Computed values

[CHGNet 0.3.0 (machine-learned potential)] Ni3IrGe2Si2 (I4mm), -1% strain applied along the [110] axis: mean atomic volume = 13.1 Å3/atom
[LDA] Ga2AlN3 (P3m1), +0.8% strain applied along the [0001] axis: mean atomic volume = 10.9 Å3/atom
[PET-OMat-S (machine-learned potential)] Nb5C6 (P63/mcm): mean atomic volume = 12.2 Å3/atom
[non-SCC DFTB (tight binding)] rutile-type SiO2, +1.5% strain applied along the [100] axis: mean atomic volume = 7.5 Å3/atom [measured: unstrained SiO2 (P42/mnm): volume = 7.76 Å³/atom (diffraction)]
[PBEsol] Ruddlesden-Popper Sr2SnO4 (I4/mmm), -1% biaxial strain in the (100) plane: mean atomic volume = 14.5 Å3/atom
[PBEsol] KLaZr2O6 (Amm2): mean atomic volume = 14.0 Å3/atom
[WC] γ′-Ni3Al (Pm-3m): mean atomic volume = 10.9 Å3/atom
[r2SCAN] Ba2SrTi3O9 (Pm), -1.2% isotropic strain within the (001) plane: mean atomic volume = 12.5 Å3/atom
[PBE] CdAuAlS4 (R3m): mean atomic volume = 22.1 Å3/atom
[PET-MAD-S 1.6 (machine-learned potential)] ilmenite CdSnO3, +1.5% isotropic strain within the (11-20) plane: mean atomic volume = 13.2 Å3/atom
[PBE] CdZn4SSe4 (R3m), -0.75% uniaxial strain along [0001]: mean atomic volume = 24.0 Å3/atom
[LDA] WMoGeSi3 (P4mm), +1% isotropic strain within the (001) plane: mean atomic volume = 13.8 Å3/atom
[PET-OMAD-S (machine-learned potential)] TiHfCN (R3m), +3% strain applied along the [0001] axis: mean atomic volume = 10.9 Å3/atom
[PET-MAD-S 1.6 (machine-learned potential)] LiLaW2Se8 (I-4): mean atomic volume = 27.1 Å3/atom
[r2SCAN] YTaO4 (Cmc21), pressure: 10 GPa: mean atomic volume = 12.2 Å3/atom [measured: YTaO4 (P2/c) at ambient pressure: volume = 12.21 Å³/atom (diffraction)]
[PBEsol] Sc2GaAl2Sb5 (Cm): mean atomic volume = 31.2 Å3/atom
[r2SCAN] Ag2Cu3InSn2 (Pm), at 3 GPa: mean atomic volume = 17.4 Å3/atom
[PBE] Si4GeC3 (P-43m): mean atomic volume = 12.9 Å3/atom
[AM05] In10GaSn (C2): mean atomic volume = 25.7 Å3/atom
[PBE+D3(BJ)] ScSbSeTe2 (C2/m): mean atomic volume = 28.4 Å3/atom
[MACE-MPA-0 (machine-learned potential)] BaHfNi4Al6 (P6/mmm): mean atomic volume = 16.3 Å3/atom
[r2SCAN] LiInO2 (P63/mmc): mean atomic volume = 13.4 Å3/atom
[r2SCAN] rock-salt InP: mean atomic volume = 20.7 Å3/atom [measured: InP (F-43m): volume = 25.41 Å³/atom (diffraction)]
[PBEsol] VNbN2 (P3m1), pressure: 10 GPa: mean atomic volume = 10.8 Å3/atom